{"compound": "Sr2ZrSnO6", "space_group": "Pmm2", "method": "PBEsol", "ΔHf [eV/atom]": -2.85}
{"compound": "In4Al2P3Sb3", "space_group": "P3m1", "system": "+1.5% uniaxial strain along [0001]", "method": "PBEsol", "strain energy per atom [meV per atom]": 1.788, "uniaxial stress σ (positive in tension) [GPa]": 1.378}
{"compound": "NaYPd₁₀", "space_group": "P6/mmm", "system": "under uniaxial strain of +0.8% in the [0001] direction", "method": "PBEsol", "lattice parameter along the a axis [Å]": 5.199, "cell parameter along the c axis [Å]": 8.855, "ρ [g/cc]": 9.422, "average distance from each atom to its closest neighbor [Å]": 2.692, "min. Na–1NN distance [Å]": 3.002, "longest Na bond length in the first coordination shell [Å]": 3.002}
{"compound": "MnCo3", "space_group": "R-3m", "system": "-1.5% biaxial strain in the (0001) plane, other dimensions held", "method": "revPBE", "magnetic moment [μB per atom]": 1.98, "measured": "unstrained Co0.75Mn0.25 (alloy, Fm-3m): saturation moment per atom = 0.5 μB (magnetisation)"}
{"compound": "PdCuCoSn", "space_group": "P3m1", "method": "PBEsol", "frequency of the lowest Γ-point optical mode (negative values denote imaginary frequencies) [cm⁻¹]": 116.5}
{"compound": "YSc2In2N5", "space_group": "R3m", "method": "PET-OMat-S (machine-learned potential)", "volume [Å³ per atom]": 12.8}
{"compound": "orthorhombic NiGe", "system": "under uniaxial strain of -0.75% in the [100] direction", "method": "PBE", "average DOS within approximately ±0.2 eV of the Fermi level [states/eV per atom]": 0.325, "strain energy per atom [meV per atom]": 0.431, "uniaxial stress σ (positive in tension) [GPa]": -1.081}
{"compound": "FeTe", "space_group": "Cmcm", "method": "PBEsol", "remark": "not the ground state", "volume [Å³ per atom]": 17.4, "measured": "FeTe (P63/mmc): volume = 17.67 Å³/atom (diffraction)"}
{"compound": "In₄Te₂SeS", "space_group": "P3m1", "method": "PET-MAD-S 1.6+D3(BJ) (machine-learned potential)", "volume [Å³ per atom]": 31.5}
{"compound": "Pb2Zn2SeSTe2", "space_group": "P3m1", "method": "rSCAN", "remark": "doubtful: the cell isn't fully relaxed", "effective mass of electrons [m_0]": 0.34}
{"compound": "cubic Na₂WO₄", "system": "+2.4% (001) biaxial strain", "method": "PBEsol", "volume [Å³ per atom]": 14.1, "measured": "unstrained Na2WO4 (Fd-3m): volume = 13.59 Å³/atom (298 K, diffraction)"}
{"compound": "NiFe₂", "space_group": "Fm3̄m", "method": "PET-OMat-S (machine-learned potential)", "polycrystalline shear modulus in the Voigt-Reuss-Hill approximation [GPa]": 1.07, "Young's modulus (Voigt–Reuss–Hill average) [GPa]": 3.19, "C11 [GPa]": 124.6, "C12 [GPa]": 119.3, "C44 [GPa]": 0.51}